Calculated properties

At the PW91 level, Mo$_{5}$B$_{6}$ (space group Cmmm) shows a near-Fermi-level density of states (DOS, window half-width ≈ 0.4 eV) of 0.404 states/eV per atom.

At the DFT (LDA) level, NbReS$_{4}$ (space group P$\bar{6}$m2) shows a heat of formation of -0.89 eV per atom.

At the DFT-PBE level, TaVO$_{5}$ (space group Pm) shows a mass density of 5.734 g cm⁻³, a mean nearest-neighbour distance of 1.828 Å, an a-axis length of 3.839 Å, a b lattice parameter of 3.679 Å, a lattice parameter c of 6.583 Å and an angle between the a and c axes of the conventional cell of 103.7 degrees.

According to DFT-PBE, nitratine (NaNO3) (space group R-3c) (-1% biaxial strain in the (0001) plane) has an a-axis length of 5.111 Å, a lattice parameter c of 17.23 Å, a mass density of 2.172 g cm⁻³, a mean nearest-neighbour distance of 1.500 Å, a shortest N–neighbor distance in the first coordination shell of 1.267 Å and a longest N bond length in the first coordination shell of 1.267 Å. When unstrained NaNO3 (nitratite, R-3c) is measured, the density is 2.266 g/cm³. When unstrained NaNO3 (soda niter (calcite type), R-3c) is measured, a = 5.07, c = 16.829 Å (298 K, X-ray diffraction).

According to DFT (LDA), ordered LiCl$_{0.5}$I$_{0.5}$ (space group R$\bar{3}$m) (-3.6% biaxial strain in the (10-10) plane, other dimensions held) has a theoretical lowest direct band-gap energy E$_{dir}$ of 3.037 eV.

At the DFT-PBEsol level, Ti2SnO (space group Cmmm) shows a heat of formation of -1.30 eV per atom.

According to Stillinger-Weber (force field), ordered Hg$_{0.5}$Zn$_{0.5}$Te (space group R3m) has an average volume per atom of 30.9 Å^3/atom.

According to MACE-MPA-0 (machine-learned potential), Pr$_{2}$MgSnO$_{6}$ (space group P4/mmm) has a frequency of the lowest Γ-point optical mode (negative values denote imaginary frequencies) of -134.1 cm⁻¹.

At the PBE+U level, Ni$_{2}$Ge$_{2}$O$_{7}$ (space group C2/m) shows a net magnetic moment μ of 0.18 μB/atom.

According to PET-OMat-S (machine-learned potential), TaSbO$_{5}$ (space group Cmcm) has an average volume per atom of 18.8 Å^3/atom.

According to PBE0@PBE, Mg$_{2}$Pd$_{3}$O$_{8}$ (space group P6$_{3}$mc) (+3.38% shear strain between [1-100] and [0001]) has a theoretical band gap of 3.22 eV.

At the DFT-PBE level, Ba$_{2}$SrTi$_{3}$O$_{9}$ (space group Cmmm) (at 5 GPa) shows an average electron effective mass of 0.56 mₑ.

At the RPBE level, LaBiFe2O6 (space group R32) shows a theoretical band gap of 0.00 eV. In the lab, LaBiFe2O6 (orthorhombic perovskite, Pnma) shows a band gap of 2.17 eV (ceramic, UV-Vis-NIR diffuse reflectance).

According to PET-MAD-S 1.6+D3(BJ) (machine-learned potential), WSTe (space group P$\bar{6}$m2) (+1.2% biaxial strain in the (0001) plane) has a frequency of the lowest Γ-point optical mode (negative values denote imaginary frequencies) of 18.81 cm⁻¹.

At the SevenNet-l3i5 (machine-learned potential) level, Ga$_{3}$Al$_{3}$P$_{4}$As$_{2}$ (space group Pmm2) (remark: without LO-TO splitting) shows a highest Γ-point phonon frequency of 410 cm⁻¹.

At the PET-OMAD-S (machine-learned potential) level, NbP (space group I41md) (remark: without LO-TO splitting) shows a highest Γ-point phonon frequency of 373 cm⁻¹. When it is measured, the highest zone-centre phonon is 391 cm⁻¹ (single crystal, Raman at room temperature).

At the revPBE level, rutile TiO2 (space group P42/mnm) (+2% uniaxial strain along [001]) shows an elastic strain energy of 4.627 meV atom⁻¹ and a uniaxial tensile stress (negative in compression) of 6.767 GPa.

According to rev-vdW-DF2, ZrPtSe$_{4}$ (space group P2/m) (at 1.5 GPa) has a theoretical band gap of 0.00 eV.

According to DFT-PBE, Li$_{2}$HfWO$_{6}$ (space group R3) (-1.5% uniaxial strain along [0001]) has a harmonic mean of the directional hole effective masses of 2.622 mₑ, an elastic strain energy of 1.652 meV atom⁻¹ and a uniaxial tensile stress (negative in compression) of -3.027 GPa.

According to DFT-PBE, Sc2Ta2Al3 (space group P6/mmm) has a near-Fermi-level density of states (DOS, window half-width ≈ 0.2 eV) of 0.580 states/eV per atom.

According to DFT-PBEsol, Co$_{5}$Ni$_{3}$SiGe$_{3}$ (space group P3m1) (at 8 GPa) has an average volume per atom of 10.7 Å^3/atom.

According to vdW-DF-cx, ordered Ge$_{0.5}$Si$_{0.5}$O$_{2}$ (space group P2$_{1}$/c) has an average volume per atom of 8.8 Å^3/atom.

At the DFT-PBEsol level, Zr$_{2}$GaBi (space group Amm2) shows a near-Fermi-level density of states (DOS, window half-width ≈ 0.2 eV) of 0.368 states/eV per atom and a mean carrier speed at the Fermi energy of 3.654 10⁵ m/s.

According to DFT-PBE, KSbS2 (space group R-3m) has an elastic constant C$_{33}$ of 65.30 GPa, an elastic constant C$_{44}$ of 24.21 GPa, a Poisson's ratio (Hill) of 0.249, a longitudinal sound velocity v$_{l}$ (polycrystalline) of 4.514 km s⁻¹, a v$_{t}$ (polycrystal) of 2.610 km s⁻¹ and a Θ$_{D}$ (elastic) of 288.8 K.